## MgZnO2 in P3m1, on the lattice of CdZnO2
r2SCAN meta-GGA results
calculated smallest direct gap: 1.708 eV
lab value: MgZnO2 (alloy, P63mc): band gap = 4.5 eV (film)

## wurtzite ZnO in P63mc
LDA (VWN) results
calculated smallest direct gap: 0.755 eV
lab value: band gap = 3.4 eV

## MgGa2SiO6 in P-6m2, at 3 GPa
HSE06@PBE results
calculated smallest direct gap: 2.516 eV

## ordered Ba0.5Sr0.5HfO3 in Fm-3m
optB86b-vdW results
calculated smallest direct gap: 3.656 eV

## Pb3ZrTi2O9 in P4mm, +2.4% uniaxial strain along [001]
DFT-LDA results
calculated smallest direct gap: 2.771 eV

## W2MoO9 in P-3m1, +1% biaxial strain in the (0001) plane
DFT (PBE) results
calculated smallest direct gap: 0.518 eV

## antiperovskite Ca3SnO in Pm-3m, +0.75% uniaxial strain along [001]
r2SCAN+rVV10 results
remark: doubtful: the gap is so narrow that the bands may be crossed or inverted
calculated smallest direct gap: 0.063 eV

## CsCl-type RbI in Pm-3m, -1% biaxial strain in the (001) plane
DFT (PBE) results
calculated smallest direct gap: 3.610 eV
lab value: unstrained RbI (rocksalt, Fm-3m): band gap = 6.1 eV

## ordered AlP0.5As0.5 in P-4m2, -1% uniaxial strain along [110]
GW (G₀W₀@PBEsol) results
calculated smallest direct gap: 2.019 eV

## hexagonal LaBr3, -2.4% biaxial strain in the (0001) plane
HSE06 hybrid DFT results
calculated smallest direct gap: 4.697 eV
lab value: unstrained LaBr3 (P63/m): band gap = 5.9 eV

## ordered Hf0.5Zr0.5NiSn in R3m, +2% uniaxial strain along [0001]
DFT (PBE) results
calculated smallest direct gap: 0.865 eV

## ordered Hf0.25Zr0.75Se2 in I-42m
DFT (PBEsol) results
calculated smallest direct gap: 0.644 eV

## ordered Si0.5Ge0.5 in P3m1
SCAN results
calculated smallest direct gap: 0.994 eV

## monoclinic Sr2ZnWO6, -0.75% biaxial strain in the (001) plane
mBJ results
calculated smallest direct gap: 4.208 eV

## LuTaO4 in P21
HSE06@PBE results
calculated smallest direct gap: 5.369 eV

## ordered LaCl1.5Br1.5 in Pm
HSE06 hybrid DFT results
calculated smallest direct gap: 5.041 eV

## T2-phase NaNbO3
RPBE results
calculated smallest direct gap: 2.078 eV
lab value: NaNbO3 (Pbcm): smallest direct gap = 4.45 eV (295 K, spectroscopic ellipsometry)

## chalcopyrite AgGaS2 in I-42d, started as I-42d
HSE06@PBE results
calculated smallest direct gap: 2.168 eV
lab value: band gap = 2.73 eV (chalcopyrite, 300 K)

## ordered CdS0.25Se0.5Te0.25 in P3m1, -1% biaxial strain in the (0001) plane
HSE06 hybrid DFT results
calculated smallest direct gap: 0.572 eV

## ordered Sb2S1.5Se1.5 in Pm, +1% uniaxial strain along [010], other dimensions held
HSE06 hybrid DFT results
calculated smallest direct gap: 1.507 eV
lab value: Sb2S1.5Se1.5 (alloy, Pnma): band gap = 1.33 eV (nanostructure, optical absorption)

## Ba2Bi2O2Se3 in C2/m, -0.75% uniaxial strain along [010]
DFT (PBE) results
calculated smallest direct gap: 1.391 eV

## BiSb3S6, isolated sheet, +0.5% uniaxial strain in its plane, at right angles to a shortest lattice vector
PBE0@PBE results
calculated smallest direct gap: 2.970 eV

## wurtzite MgSe in P6_3mc, +1.8% shear strain between [0001] and [11-20]
GW (G₀W₀@PBE) results
calculated smallest direct gap: 4.126 eV
lab value: unstrained MgSe (zincblende, F-43m): band gap = 4.0 eV

## ordered Mg0.75Zn0.25O in Pm-3m, +0.8% biaxial strain in the (001) plane
DFT (PBE) results
calculated smallest direct gap: 3.088 eV

## GeSi2N4 in R3m, -2.4% uniaxial strain along [1-100]
DFT-LDA results
calculated smallest direct gap: 2.413 eV

## brannerite-type ZnV2O6, -3.6% uniaxial strain along [010]
B3LYP results
calculated smallest direct gap: 4.123 eV
lab value: unstrained ZnV2O6 (C2/m): smallest direct gap = 2.6 eV (powder, diffuse reflectance)

## PbF2 in Fm-3m, +1.5% biaxial strain in the (111) plane
DFT-LDA results
calculated smallest direct gap: 4.344 eV
lab value: unstrained PbF2 (Fm-3m): band gap = 5.84 eV (298 K, reflectance)

## ZrSSe, isolated sheet
HSE06 hybrid DFT results
calculated smallest direct gap: 1.483 eV

## ordered Hf0.5Zr0.5O2 in Pc, -0.5% uniaxial strain along [001]
DFT (PBE) results
calculated smallest direct gap: 4.140 eV

## Li4Hf2SiGeO10 in P-4m2
HSEsol results
calculated smallest direct gap: 6.491 eV

## moissanite-6H (SiC), started as P63mc
HSE06 hybrid DFT results
calculated smallest direct gap: 4.175 eV
lab value: SiC (3C, F-43m): smallest direct gap = 5.8 eV (X5v-X1c critical point transition, assigned with band calculation, reflectivity)

## SiCO4 in Cmmm, at 5 GPa
DFT-LDA results
remark: doubtful
calculated smallest direct gap: 2.163 eV